{"compound": "tetragonal SrMoO₄", "method": "LDA", "volume [Å³ per atom]": 13.7, "measured": "volume = 14.55 Å³/atom (diffraction)"}
{"compound": "hexagonal molybdenum phosphide (MoP)", "space_group": "No. 187", "method": "PBE", "volume [Å³ per atom]": 14.5, "measured": "volume = 14.35 Å³/atom (diffraction)"}
{"compound": "rhombohedral ordered Sc₀.₅Al₀.₅N", "space_group": "No. 166", "method": "LDA", "volume [Å³ per atom]": 9.5}
{"compound": "tetragonal hafnium vanadium nitride (Hf₂VN₃)", "space_group": "No. 139", "method": "PBEsol", "volume [Å³ per atom]": 10.6}
{"compound": "hexagonal Sr-Ag compound SrAg₅", "space_group": "No. 191", "method": "r2SCAN", "volume [Å³ per atom]": 21.6, "measured": "volume = 21.29 Å³/atom (diffraction)"}
{"compound": "tetragonal ordered Ge₀.₇₅Sn₀.₂₅", "space_group": "No. 115", "method": "revPBE", "volume [Å³ per atom]": 28.3}
{"compound": "cubic Ti-Zn compound TiZn₃", "space_group": "No. 225", "method": "r2SCAN", "volume [Å³ per atom]": 14.4, "measured": "TiZn3 (Pm-3m): volume = 15.20 Å³/atom (diffraction)"}
{"compound": "A15 V₃Sn", "method": "PBEsol", "volume [Å³ per atom]": 14.7, "measured": "volume = 15.39 Å³/atom (diffraction)"}
{"compound": "cubic Ti-Ni-Sn compound TiNi₂Sn", "space_group": "No. 225", "method": "PBEsol", "volume [Å³ per atom]": 13.8, "measured": "volume = 14.11 Å³/atom (diffraction)"}
{"compound": "HgZnSeTe", "space_group": "R3m", "method": "LDA", "volume [Å³ per atom]": 27.2}
{"compound": "hexagonal ordered Mo₀.₅W₀.₅C", "space_group": "No. 187", "method": "r2SCAN", "volume [Å³ per atom]": 10.4}
{"compound": "CuI", "space_group": "Cmcm", "method": "PBE", "volume [Å³ per atom]": 26.6, "measured": "CuI (F-43m): volume = 29.08 Å³/atom (diffraction)"}
{"compound": "trigonal lanthanum cadmium germanide (LaCd₂Ge₂)", "space_group": "No. 164", "method": "PBEsol", "volume [Å³ per atom]": 24.1}
{"compound": "tetragonal Pd-Ti compound PdTi", "space_group": "No. 123", "method": "SevenNet-0 (machine-learned potential)", "volume [Å³ per atom]": 15.8, "measured": "PdTi (Pm-3m): volume = 16.08 Å³/atom (diffraction)"}
{"compound": "GaBAs2", "space_group": "P-4m2", "system": "-2% biaxial strain in the (001) plane", "method": "PBE", "volume [Å³ per atom]": 18.0}
{"compound": "rutile-type IrO₂", "method": "SevenNet-0 (machine-learned potential)", "volume [Å³ per atom]": 11.0, "measured": "volume = 10.68 Å³/atom (diffraction)"}
{"compound": "hexagonal cadmium telluride (CdTe)", "space_group": "No. 194", "method": "BLYP", "volume [Å³ per atom]": 30.6, "measured": "CdTe (F-43m): volume = 34.01 Å³/atom (diffraction)"}
{"compound": "tetragonal Ag-Li compound AgLi", "space_group": "No. 141", "method": "PBEsol", "volume [Å³ per atom]": 15.5, "measured": "AgLi (Pm-3m): volume = 15.90 Å³/atom (diffraction)"}
{"compound": "B1 PbS", "system": "biaxial ε_∥ = +1.5%, (111) plane", "method": "WC", "volume [Å³ per atom]": 26.5, "measured": "unstrained PbS (Fm-3m): volume = 25.91 Å³/atom (150 K, diffraction)"}
{"compound": "purple plague (AuAl₂)", "system": "biaxial ε_∥ = -0.8%, (110) plane", "method": "PBEsol", "volume [Å³ per atom]": 17.9, "measured": "unstrained AuAl2 (Fm-3m): volume = 18.00 Å³/atom (diffraction)"}
{"compound": "trigonal niobium vanadium carbide (NbVC)", "space_group": "No. 156", "method": "SCAN", "volume [Å³ per atom]": 12.4}
{"compound": "rock-salt SrS", "space_group": "Fm-3m", "system": "at 4 GPa", "method": "r2SCAN", "volume [Å³ per atom]": 25.9, "measured": "SrS (Fm-3m) at ambient pressure: volume = 27.27 Å³/atom (diffraction)"}
{"compound": "tetragonal ordered Cd₀.₅Zn₀.₅S", "space_group": "No. 115", "system": "biaxial ε_∥ = -2.4%, (001) plane", "method": "PET-OMAD-S+D3(BJ) (machine-learned potential)", "volume [Å³ per atom]": 20.9}
{"compound": "antifluorite Mg₂Sn", "method": "PBEsol", "volume [Å³ per atom]": 25.6, "measured": "volume = 25.80 Å³/atom (diffraction)"}
{"compound": "CsCl-type SiRu", "space_group": "No. 221", "method": "PBE", "volume [Å³ per atom]": 12.7}
{"compound": "anatase TiO₂", "space_group": "No. 141", "method": "PBEsol", "volume [Å³ per atom]": 11.3, "measured": "volume = 11.17 Å³/atom (diffraction)"}
{"compound": "fluorite-type LuH₂", "space_group": "No. 225", "system": "at p = 4 GPa", "method": "PBEsol", "volume [Å³ per atom]": 9.8, "measured": "LuH2 (Fm-3m) at ambient pressure: volume = 10.62 Å³/atom (diffraction)"}
{"compound": "hexagonal vanadium tantalum carbide (VTaC₂)", "space_group": "No. 187", "method": "PBE", "volume [Å³ per atom]": 12.1}
{"compound": "rock-salt ScAs", "space_group": "No. 225", "system": "biaxial ε_∥ = +1.2%, (001) plane", "method": "r2SCAN", "volume [Å³ per atom]": 20.9, "measured": "unstrained ScAs (Fm-3m): volume = 20.39 Å³/atom (diffraction)"}
{"compound": "cubic Rb₄Br₃F", "space_group": "No. 221", "method": "PBE", "volume [Å³ per atom]": 39.7}
{"compound": "zinc-blende BeSe", "space_group": "No. 216", "system": "biaxial ε_∥ = -0.75%, (001) plane", "method": "PBEsol", "volume [Å³ per atom]": 16.7}
{"compound": "NbP", "space_group": "I41md", "method": "PBEsol", "volume [Å³ per atom]": 15.5}